Computed values

According to r2SCAN, U2CN2 (#164) has a total magnetic moment per atom of 0.40 μB/atom.

Experiment gives BaAg2SnS4 (I222) a band gap of 1.88 eV (orthorhombic, single crystal). At the DD-r2SCANH with spin-orbit coupling level, BaAg2SnS4 (#23) shows a computed energy band gap of 1.81 eV.

At the r2SCAN level, the (010) facet of La2Pb5Sn3 (#65) shows a surface energy of 0.29 J/m2.

When ZnS (F-43m) is measured, the band gap is 3.7 eV (295 K, optical transmission). At the HSE06+D3 level, zinc-blende ZnS (F-43m) shows a computed energy band gap of 3.46 eV.